Calculations on AgLa$_2$P$_2$O (C2/m, #12) with HSE06 hybrid DFT yield a formation energy of -1.8 eV/atom.
Calculations on Sr2Al6O11 (Pnnm) with PBE0 yield a volume of 12 Å³/atom. In experiments on it, the volume is 11.84 Å³/atom (diffraction).
Calculations on Zr$_6$ZnN$_4$ (Cmcm, #63) with r2SCAN meta-GGA yield a formation energy of -1.5 eV/atom.
With HSE06 hybrid DFT, we obtain for HfY$_2$O$_5$ (Pnma, #62) a calculated band gap of 4.7 eV.
Calculations on rhombohedral GeTe (gap: own, wavelength: 248, period: 100, width: 30, height: 150) with Meep, on r2SCAN+D4 yield a wire-grid extinction ratio at 248 nm of 18.7 dB and a wire-grid transmittance at 248 nm of 46 %.
Calculations on MgS (F-43m) with r2SCAN+rVV10, for one domain at 0 K yield a size of the longitudinal piezoelectric coefficient d along c of 0.0 pC/N.
Calculations on Pr$_4$Te$_3$Se (Pm$\bar{3}$m, #221) with r2SCAN+rVV10 yield a formation energy of -1.8 eV/atom.
Calculations on CsYO2 (P63/mmc) with r2SCANh (remark: without LO-TO splitting) yield a highest zone-center phonon frequency of 508 cm-1.
With r2SCAN meta-GGA, we obtain for Bi$_2$InSr (P4/mmm, #123) a calculated band gap of 0.0 eV.
Calculations on MgV13O18 (P1) (gap: own, wavelength: 227, thickness: 500) with r2SCAN+U with independent particles and r2SCAN+U's gap yield a spread of the onset of absorption between polarisations of 0.03 eV, an absorption coefficient at 227 nm of 26.67 per μm, a limiting solar efficiency of a film 500 nm thick of 23.6 % and an electronic permittivity by independent particles of 8.75.
Calculations on ReTa$_2$B$_2$ (P4/mbm, #127) with r2SCAN meta-GGA yield a bulk modulus of 321 GPa.
Calculations on In$_2$Sc$_3$Se$_6$ (C2/m, #12) with r2SCAN+rVV10 yield a spin polarisation of the current, negative for the minority spin of 0.00 %, a root-mean-square Fermi velocity of 3.97 10⁵ m/s, a lowest plasma frequency of any direction of 1.70 eV, a resistivity times mean free path of 43.0 10⁻¹⁶ Ω m², a resistivity times mean free path, along the best axis of 31.4 10⁻¹⁶ Ω m² and a resistivity times mean free path, along the worst axis of 65.0 10⁻¹⁶ Ω m².